First-principles data

CsCl-type nickel monoaluminide, -2% uniaxial deformation along [110] by PET-OMat-S (machine-learned potential) → energy relative to the unstrained cell 2.855 meV/atom, uniaxial stress, positive in tension -3.737 GPa
silica (space group Pna21), +3% uniaxial deformation along [001] by MACE-MPA-0 (machine-learned potential) → volume 16.1 Å³ per atom [experiment: unstrained SiO2 (P3221): volume = 12.56 Å³/atom (diffraction)]
RbNbSe3 (space group Amm2) by SevenNet-l3i5 (machine-learned potential) → volume 28.6 Å³ per atom
Mg2ZnO3 (space group P-3m1), -2% uniaxial strain along [0001] by DFT-PBEsol → volume 9.4 Å³ per atom
C54 TiGe2 (space group Fddd), +3.6% shear strain between [010] and [001] by DFT (r2SCAN) → calculated band gap 0.00 eV [experiment: unstrained TiGe2 (Fddd): band gap = 0 eV (metallic, no gap)]
SiPb (space group P63mc), at 2 GPa by DFT-PBEsol → volume 28.4 Å³ per atom
Al3PAs2 (space group P3m1) by GW (G0W0 from PBE) → calculated band gap 1.96 eV
HfCo3C2 (space group P6/mmm) by DFT-PBEsol → density of states within about 0.2 eV of the Fermi level 0.651 states/eV per atom
BaMgPt6O8 (space group Pm-3) by MACE-MPA-0 (machine-learned potential) → lowest optical phonon at the zone centre (negative if imaginary) 112.4 cm⁻¹
LaZn3PAs2 (space group P-6m2) by PET-MAD-S 1.6 (machine-learned potential) → volume 28.0 Å³ per atom
HfSn3Se8 (space group Pm-3m) by PET-OMAD-S (machine-learned potential) → volume 24.9 Å³ per atom
ordered Ta0.5Nb0.5C (space group P-6m2) by PET-OMAD-S (machine-learned potential) → shear modulus (Hill average) 189.2 GPa, Young's modulus (Hill average) 467.3 GPa, elastic constant C11 498.9 GPa, elastic constant C12 151.9 GPa, elastic constant C13 192.8 GPa, elastic constant C33 585.2 GPa
Ni2PbBi (space group Amm2) by DFT-PBE → net magnetic moment 0.00 μB per atom
NaAgO (space group R3m) by MACE-MPA-0 (machine-learned potential) → bulk modulus 52 GPa
ordered ZnS0.5Se0.25Te0.25 (space group P1), ordering with P1 symmetry, 54% of pairs unlike by HSE03 (remark: doubtful: it includes the strain energy of another functional's geometry) → energy relative to the Cm order 0.218 meV/atom
ordered Ge0.5Si0.5O2 (space group P21) by DFT (LDA) → calculated band gap 4.16 eV
Zn6MnO8 (space group Fm-3m) by PBE+U → largest spin moment on one atom 3.209 μB
ordered Mo0.75W0.25Se2 (space group Pmm2), (010) biaxial strain, ε = -1.5% by GFN1-xTB (tight binding) → hole mass (harmonic mean over directions) 1.128 m_e, energy relative to the unstrained cell 4.737 meV/atom, mean in-plane stress, positive in tension -2.604 GPa
zinc blende Si0.5Ge0.5 by DFT-PBE (remark: doubtful: it includes the strain energy of another functional's geometry) → energy relative to the R3 structure -8.12 meV/atom
2H-silicon carbide (space group P63mc), (10-10) biaxial strain, ε = +1.2% by MEAM (force field) → volume 10.5 Å³ per atom [experiment: unstrained SiC (P63mc): volume = 10.34 Å³/atom (diffraction)]
Sn2GeSeTe2 (space group P-3m1), (10-10) biaxial strain, ε_∥ = -1.5%, ε_⊥ = 0 by DFT-PBE → mean distance to the nearest neighbour 2.988 Å, shortest distance from Sn to its first shell of neighbours 2.994 Å, longest distance from Sn to its first shell of neighbours 3.152 Å
aluminum nitride, freestanding sheet by revPBE+D3 → electron affinity 1.72 eV
wurtzite zinc telluride (space group P63mc) by DFT-PBEsol (remark: without LO-TO splitting) → highest zone-center phonon frequency 183 cm⁻¹ [experiment: ZnTe (zinc blende, F-43m): highest zone-centre phonon = 177 cm⁻¹ (single crystal, 300 K, off-resonance Raman)]
MgCu3O4 (space group P3m1) by MACE-MPA-0 (machine-learned potential) → elastic constant C44 19.59 GPa
PtLiSi (space group F-43m) by DFT (r2SCAN) → density 8.301 g/cm³, mean distance to the nearest neighbour 2.463 Å, lattice constant a 5.689 Å, mean distance from the Li site to its 4 nearest neighbours 2.463 Å
Li2TaNbO6 (space group R-3), -3.6% uniaxial strain along [0001], other dimensions held by HSE06@PBE → calculated band gap 4.84 eV
Ti3VO6 (space group Pm), -1% uniaxial deformation along [010] by DFT-PBEsol → lattice constant a 4.870 Å, lattice constant b 2.874 Å, lattice constant c 7.656 Å, density 4.652 g/cm³, mean distance to the nearest neighbour 1.972 Å, shortest distance from O to its first shell of neighbours 1.916 Å
ZrSiO4 (space group P2/c), at 3 GPa by r2SCAN+SOC → calculated band gap 3.99 eV [experiment: ZrSiO4 (phase not stated) at ambient pressure: band gap = 6.5 eV (approximate)]
mercury indium selenide (space group I-4) by DFT-PBE → lattice constant a 6.018 Å, lattice constant c 11.81 Å, density 5.795 g/cm³, mean distance to the nearest neighbour 2.653 Å [experiment: a = 5.764, c = 11.8 Å (defect chalcopyrite, 298 K), density = 6.3 g/cm³ (defect chalcopyrite)]
hcp ruthenium (space group P63/mmc), (11-20) biaxial strain, ε = -1.2% by DFT (LDA) → density of states within about 0.2 eV of the Fermi level 0.750 states/eV per atom, mean Fermi velocity 6.880 10⁵ m/s, energy relative to the unstrained cell 9.568 meV/atom, mean in-plane stress, positive in tension -9.825 GPa
Pb2HfTiO6 (space group Pmm2) by DFT-PBE (remark: doubtful) → hole mass (harmonic mean over directions) 0.495 m_e
Ca3CdF8 (space group Cmmm), -3% uniaxial deformation along [001] by SevenNet-l3i5 (machine-learned potential) → volume 13.8 Å³ per atom